{"formula": "FeNi", "sg": "R-3m", "case": "-1% [0001] uniaxial strain", "xc": "PBEsol", "volume [Å³/atom]": 11, "lab value": "unstrained FeNi (P4/mmm): volume 11.49 Å³/atom (diffraction)"}
{"formula": "PtPdS4", "case": "sheet, +1.5% biaxial strain in its plane", "xc": "PBE0@PBE", "ionization potential [eV]": 7.1}
{"formula": "K4PCl", "sg": "P-6m2", "xc": "PET-MAD-S 1.6 (machine-learned potential)", "remark": "without LO-TO splitting", "highest zone-center phonon [cm-1]": 204}
{"formula": "ordered NaCl0.8I0.2", "sg": "P4/mmm", "xc": "PBE", "remark": "without LO-TO splitting", "highest zone-center phonon [cm-1]": 238}
{"formula": "WHfN2", "sg": "P3m1", "xc": "PBEsol", "density of states within about 0.2 eV of the Fermi level [states/eV per atom]": 0.264}
{"formula": "Pb3CaSr2O9", "sg": "Cmmm", "xc": "SevenNet-0 (machine-learned potential)", "volume [Å³/atom]": 16}
{"formula": "NiPdPt2Ge4", "sg": "Pm", "case": "-3% [001] uniaxial strain", "xc": "PBEsol", "lattice constant a [Å]": 5.661, "lattice constant b [Å]": 3.669, "lattice constant c [Å]": 5.868, "density [g/cm³]": 11.52, "mean distance to the nearest neighbour [Å]": 2.440, "shortest distance from Ge to its first shell of neighbours [Å]": 2.401}
{"formula": "LaYO3 (lanthanum yttrium oxide)", "sg": "P3m1", "case": "-1.5% [1-100] uniaxial strain", "xc": "PBE", "remark": "doubtful: the k-points may have missed a band edge, or a crossing of bands", "electron effective mass [m_e]": 1.09}
{"formula": "ordered WS0.75SeTe0.25", "sg": "Cm", "case": "+0.8% [010] uniaxial strain", "xc": "rev-vdW-DF2", "remark": "doubtful", "electron effective mass [m_e]": 0.56}
{"formula": "CdInTeSe", "sg": "P4/mmm", "xc": "r2SCAN", "density of states within about 0.2 eV of the Fermi level [states/eV per atom]": 0.218, "mean Fermi velocity [10⁵ m/s]": 11.26}
{"formula": "NaHgCl2", "sg": "P4/mmm", "xc": "PET-OMat-S (machine-learned potential)", "elastic constant C44 [GPa]": 7.17, "Poisson's ratio (Hill average)": 0.414, "longitudinal speed of sound in a polycrystal [km/s]": 2.665, "transverse speed of sound in a polycrystal [km/s]": 1.019, "elastic Debye temperature [K]": 116.2}
{"formula": "WCrO4", "sg": "Cmmm", "case": "+1.5% uniaxial strain along [001], other dimensions held", "xc": "PBE", "mean distance to the nearest neighbour [Å]": 1.966, "shortest distance from O to its first shell of neighbours [Å]": 1.933, "longest distance from O to its first shell of neighbours [Å]": 2.022}
{"formula": "Ni2Pt3Co", "sg": "C2/m", "case": "under biaxial strain of +1.5% in the (001) plane", "xc": "PBEsol", "lattice constant a [Å]": 8.679, "lattice constant b [Å]": 2.714, "lattice constant c [Å]": 7.381, "density [g/cm³]": 15.93, "mean distance to the nearest neighbour [Å]": 2.625, "shortest distance from Pt to its first shell of neighbours [Å]": 2.624}
{"formula": "As2Se3 (arsenic triselenide)", "sg": "C2/m", "case": "-2% [001] uniaxial strain", "xc": "LDA", "electron effective mass [m_e]": 0.20, "lab value": "unstrained As2Se3 (phase not stated): electron mass 0.36 m_e"}
{"formula": "Pb4PtRh", "sg": "I422", "xc": "PET-OMAD-S (machine-learned potential)", "remark": "without LO-TO splitting", "highest zone-center phonon [cm-1]": 143}
{"formula": "V2BiLiO7", "sg": "C2", "case": "+1.6% [001] uniaxial strain", "xc": "MACE-MPA-0 (machine-learned potential)", "volume [Å³/atom]": 15}
{"formula": "TiBiSc2O6", "sg": "R32", "xc": "r2SCAN", "magnetic moment [μB/atom]": 0.1}
{"formula": "Ru2HfN3", "sg": "P-3m1", "xc": "PET-OMat-S (machine-learned potential)", "lowest optical phonon at the zone centre (negative if imaginary) [cm⁻¹]": -137.4}
{"formula": "Ni6Pd", "sg": "Immm", "case": "under biaxial strain of -0.8% in the (010) plane", "xc": "PBEsol", "longest distance from Ni to its first shell of neighbours [Å]": 2.761, "strain normal to the (010) plane [%]": 1.051}
{"formula": "NbLaBa2O6", "sg": "Fm-3m", "xc": "PBE", "volume [Å³/atom]": 17, "lab value": "NbLaBa2O6 (C2/m): volume 15.61 Å³/atom (300 K, diffraction)"}
{"formula": "ordered Sn0.25Ge0.75Se0.5Te0.5", "sg": "C2/m", "xc": "r2SCAN", "volume [Å³/atom]": 26}
{"formula": "ordered SrHf0.5Ti0.5O3", "sg": "P4/mmm", "xc": "PBE", "formation energy [eV/atom]": -3.4}
{"formula": "B1 lead sulfide", "xc": "r2SCAN", "volume [Å³/atom]": 26, "lab value": "volume 25.98 Å³/atom (200 K, diffraction)"}
{"formula": "PtCoFe2", "sg": "Pmmm", "xc": "PBEsol", "formation energy [eV/atom]": -0.1}
{"formula": "rhombohedral germanium selenide", "xc": "r2SCAN", "remark": "doubtful: it includes the strain energy of another functional's geometry", "energy relative to the rocksalt structure [meV/atom]": -27.89}
{"formula": "K2SbNbO6", "sg": "Pmm2", "case": "(100) plane strained biaxially by -3%, remaining dimensions unchanged", "xc": "RPBE", "remark": "doubtful", "hole mass (harmonic mean over directions) [m_e]": 1.181}
{"formula": "ZrPtCo5Ge6", "sg": "Cmm2", "xc": "PET-OMat-S (machine-learned potential)", "remark": "without LO-TO splitting", "highest zone-center phonon [cm-1]": 336}
{"formula": "ZnCd2S2Se", "sg": "I-4m2", "xc": "MS2", "calculated band gap [eV]": 1.4}
{"formula": "AlIn2NSb2", "sg": "I-4m2", "case": "under biaxial strain of -3% in the (001) plane", "xc": "PBEsol", "strain normal to the (001) plane [%]": 4.834}
{"formula": "ordered HfS1.5Se0.5", "sg": "P3m1", "xc": "PBE+D3(BJ)", "remark": "doubtful", "volume [Å³/atom]": 23}
{"formula": "t-zirconia", "xc": "PBE", "remark": "doubtful", "volume [Å³/atom]": 11, "lab value": "volume 11.13 Å³/atom (diffraction)"}
{"formula": "Si8C7Ge", "sg": "Pm", "case": "under biaxial strain of -1% in the (001) plane", "xc": "PBE", "density of states within about 0.4 eV of the Fermi level [states/eV per atom]": 0.094, "energy relative to the unstrained cell [meV/atom]": 3.684, "mean in-plane stress, positive in tension [GPa]": -4.560}